Task: estimate the DFT (r2SCAN) result for Al3PAsSb (C2221) (at 4.5 GPa).
Answer: lowest optical phonon at the zone centre (negative if imaginary) 75.87 cm⁻¹, mean lattice thermal conductivity at 300 K 35.16 W/(m K) and mean lattice thermal conductivity at 300 K with a single isotope of each element 35.67 W/(m K)

Q: What does rVV10 give for SnHfS4 (C2/c)?
A: The bulk modulus is 36 GPa.

Task: estimate the hybrid DFT (HSE06) result for In2SSe2 (Imm2).
Answer: theoretical smallest direct gap 1.808 eV

Task: estimate the DFT-PBEsol result for Nb2Ge3 (I4/mmm).
Answer: lowest optical phonon at the zone centre (negative if imaginary) 106.9 cm⁻¹, resistivity from phonons at 300 K (in the basal plane) 71.37 μΩ cm, resistivity from phonons at 300 K (along c) 28.69 μΩ cm, electron-phonon coupling constant λ 0.633 and electrons' mean free path at 300 K 4.010 nm

Q: What does DFT-PBEsol give for La2RuPd (Fm-3m)?
A: The density of states within about 0.2 eV of the Fermi level is 0.627 states/eV per atom, the mean Fermi velocity is 3.499 10⁵ m/s, the Drude plasma energy (mean over directions) is 3.288 eV and the resistivity times mean free path, ρλ (mean over directions) is 20.40 10⁻¹⁶ Ω m².

Task: estimate the DFT (LDA) result for In5As3Sb2 (I-4m2).
Answer: volume 30.0 Å³ per atom

Q: What does B3LYP give for In3GaAlAs5 (Cm)?
A: The theoretical band gap is 0.75 eV.

Task: estimate the DFT (r2SCAN) result for cubic zirconium mononitride (biaxial ε_∥ = -0.8%, (110) plane).
Answer: density of states within about 0.2 eV of the Fermi level 0.320 states/eV per atom, mean Fermi velocity 10.48 10⁵ m/s, Drude plasma energy (mean over directions) 8.946 eV, resistivity times mean free path, ρλ (mean over directions) 6.670 10⁻¹⁶ Ω m², energy relative to the unstrained cell 2.333 meV/atom and mean in-plane stress, positive in tension -4.033 GPa
Measurements on ZrN (Fm-3m) find a plasma energy of 8.08 eV (film, Drude-Lorentz fit to a published dielectric function).

Q: What does DFT (r2SCAN) give for Cr2NbC2 (R-3m)?
A: The formation energy is -0.11 eV per atom.

Q: What does DFT-PBEsol give for KSe8 (I4/mmm)?
A: The formation energy is -0.07 eV per atom.

Task: estimate the DFT (r2SCAN) result for In3P2As (P6_3mc).
Answer: hole mass (harmonic mean over directions) 0.143 m_e

Q: What does WC give for Al2Ga3Lu (P-3m1)?
A: The formation energy is -0.28 eV per atom.

Q: What does SCAN give for tungsten digermanide (I4/mmm)?
A: The density of states within about 0.2 eV of the Fermi level is 0.180 states/eV per atom and the mean Fermi velocity is 4.783 10⁵ m/s.

Q: What does hybrid DFT (HSE06) give for InNiAu2 (I-4m2)?
A: The theoretical band gap is 0.00 eV.

Task: estimate the PBEsol+DMFT result for TiRu7 (Fm-3m).
Answer: largest lasting moment of a d shell in the paramagnet 0.126 μB, largest instantaneous moment of a d shell 1.593 μB and mass enhancement of the quasiparticles 1.214

Q: What does DFT-PBEsol give for AlZnNi3Sr (P2/m)?
A: The density of states within about 0.2 eV of the Fermi level is 0.580 states/eV per atom, the shear modulus (Hill average) is 51.28 GPa, the Young's modulus (Hill average) is 132.1 GPa, the Drude plasma energy (mean over directions) is 4.390 eV, the resistivity times mean free path, ρλ (mean over directions) is 12.06 10⁻¹⁶ Ω m² and the Poisson's ratio (Hill average) is 0.288.